First-principles data

In2AlN3 (P-3m1), +1.2% uniaxial strain along [11-20] by PBE => mean electron mass 0.13 m_e
anatase TiO2 (I41/amd), +1.2% uniaxial strain along [001] by GFN1-xTB (tight binding) => lowest optical phonon at the zone centre (negative if imaginary) -96.62 cm⁻¹
Au2PdSn2Sb (P-4m2) by PBE => energy of formation -0.06 eV/atom
Sn2Zr2SSe7, nanosheet by r2SCAN+rVV10 => density of states within about 0.2 eV of the Fermi level 0.131 states/eV per atom
AlCuPBr, nanosheet, +0.5% biaxial strain in its plane by LDA (remark: doubtful) => work function 4.68 eV
Ga3Ag3TaY (P-4m2, tetragonal), +1.5% biaxial strain in the (110) plane, other dimensions held by PBEsol (remark: doubtful) => density of states within about 0.2 eV of the Fermi level 0.545 states/eV per atom
Co3Sn2S2 (R-3m), spins ferromagnetic by r2SCAN => net moment 0.14 μB/atom; vs observed: Co3Sn2S2 (R-3m): saturation moment per atom = 0.1286 μB (single crystal, 2 K, SQUID magnetometry)
CdZnO2 (P3m1), +2% uniaxial strain along [0001] by PBEsol => lattice constant a 3.345 Å, lattice constant c 5.743 Å, density 6.258 g/cm³, mean distance to the nearest neighbour 2.020 Å, shortest distance from Zn to its first shell of neighbours 1.943 Å, longest distance from Zn to its first shell of neighbours 2.029 Å